Measurements on MgNb2O6 (Pbcn) find an optical gap of 4.2 eV (single crystal, 15 K, optical absorption edge). With HISS, we obtain for magnesium metaniobate [Amm2] a calculated E_g^dir of 6.127 eV, a G_H of 19.92 GPa, a Young's modulus E in the Hill approximation of 54.09 GPa, a VRH Poisson's ratio of 0.358, an aggregate compressional wave velocity V_P of 5.190 km/s and a S-wave velocity of the polycrystalline material of 2.443 km/s.
Calculations on MgCuAgHfTe4 [I-4] with DFT-PBEsol yield a G_H of 9.90 GPa, a Young's modulus E in the Hill approximation of 27.77 GPa, an ω_max(Γ) of the simulation cell of 230.4 cm-1, a mixing enthalpy with respect to I-42m MgCu2HfTe4 and I-42m MgAg2HfTe4 of -2.492 meV atom⁻¹, a VRH Poisson's ratio of 0.403 and an aggregate compressional wave velocity V_P of 3.190 km/s.
Calculations on PbAs2S4 [R-3m] with rVV10 yield an orientationally averaged effective hole mass (harmonic average) of 1.083 m0, a G_H of 20.81 GPa, a Young's modulus E in the Hill approximation of 54.02 GPa, a single-crystal elastic constant C11 of 84.55 GPa and a single-crystal elastic constant C12 of 48.10 GPa.
With DFT-HSE06, we obtain for Sn5S2SeTe2 [C2/m] (on the lattice of Pb5S2SeTe2) a calculated band-gap energy of 0.29 eV.
In the lab, AlN (P63mc) shows a thermal conductivity of 2.85 W/(cm K) (2H), a thermal conductivity of 2.85 W/(cm K) (wurtzite, 300 K, highest measured value) and a thermal conductivity of 285 W/(m K) (300 K). With DFT-r2SCAN, we obtain for aluminium nitride an isotropic average of the lattice thermal conductivity tensor at room temperature of 332.8 W/mK, a lattice thermal conductivity perpendicular to the c axis at room temperature of 344.8 W/mK, a lattice contribution to the c-axis thermal conductivity at room temperature of 308.9 W/mK and an average lattice thermal conductivity of the isotopically pure crystal at room temperature of 333.2 W/mK.
With DFT-r2SCAN, we obtain for Al4NP2Sb [P-4m2] (+1.6% biaxial strain in the (110) plane) a strain energy per atom of 4.612 meV atom⁻¹ and a direction-averaged in-plane stress σ_ip (positive for tension) of 2.372 GPa.
With PET-OMAD-S (machine-learned potential), we obtain for IrRhPt10 [I4/mmm] ((001) plane strained biaxially by +1.5%) a strain energy per atom of 4.856 meV atom⁻¹ and a direction-averaged in-plane stress σ_ip (positive for tension) of 3.344 GPa.
With r2SCAN+SOC, we obtain for MgSc3Pd2 [P4/mmm] an E_form of -0.63 eV per atom.
Calculations on In7As2Sb5 [R3m] (-0.75% strain applied along the [11-20] axis) with revPBE0 yield a calculated E_g^dir of 0.369 eV, a strain energy per atom of 0.469 meV atom⁻¹ and a stress along the uniaxial loading direction (positive for tension) of -0.584 GPa.
Calculations on ZrMo2N3 [P4/nmm] with r2SCAN+SOC yield a density of states within about 0.4 eV of the Fermi energy of 0.516 states/eV per atom.
Experiment gives InScCu2 (Fm-3m) a volume of 16.09 Å³/atom (diffraction). With PET-OMat-S (machine-learned potential), we obtain for InScCu2 [Immm] a mean atomic volume of 16.4 Å³/atom.
Calculations on YRh3Sn2 [P6mm] with DFT-HSE06 yield a calculated band-gap energy of 0.00 eV.
With PET-MAD-S 1.6 (machine-learned potential), we obtain for ordered K0.5Cs0.5LiS [P4mm] a mean atomic volume of 24.4 Å³/atom.
With DFT-PBEsol, we obtain for MgCd3S4 [I-42m] a lowest ω_opt(Γ) (< 0 if imaginary) of 58.74 cm-1, an average electronic part of the relative permittivity of 5.614, an orientationally averaged refractive index in the long-wavelength limit of 2.369 and a linear birefringence (e-ray index minus o-ray index) of -0.002.
With DFT (LDA), we obtain for Pd3In2 [I4/mmm] a density of states within about 0.2 eV of the Fermi energy of 0.350 states/eV per atom.
With DFT (LDA), we obtain for Ba2ScHfO6 [Fm-3m] an E_form of -3.47 eV per atom.
With DFT-PBEsol, we obtain for Y6MoO12 [R-3] an incompressibility of 154 GPa.
Calculations on Zr3SnO8 [Cm] with DFT-HSE06 yield a mean atomic volume of 14.5 Å³/atom.
With DFT-HSE06, we obtain for ZnLaPt2Al2 [P-3m1] (with the lattice vectors of MgLaPt2Al2) a lowest ω_opt(Γ) (< 0 if imaginary) of 57.58 cm-1.
Calculations on Sc3Ir2Ag [Cmmm] with DFT-r2SCAN yield a λ_ep of 0.247 and a mean free path l_e of conduction electrons at room temperature of 11.33 nm.
With DFT-PBEsol, we obtain for Mn5Fe [P-62m] (remark: without LO-TO splitting) a maximum zone-center phonon frequency (no LO-TO splitting) of 299 cm-1.
Calculations on PbSiTeO6 [P312] with DFT-r2SCAN yield an electron band mass of 0.49 m0.
Calculations on CsNO3 [Pmmn] (+2% biaxial strain in the (100) plane, other dimensions held) with r2SCAN0 yield a calculated band-gap energy of 6.34 eV.
With LDA (VWN), we obtain for ordered Mg0.5Cd0.25Zn0.25O [R-3m] a calculated band-gap energy of 1.79 eV.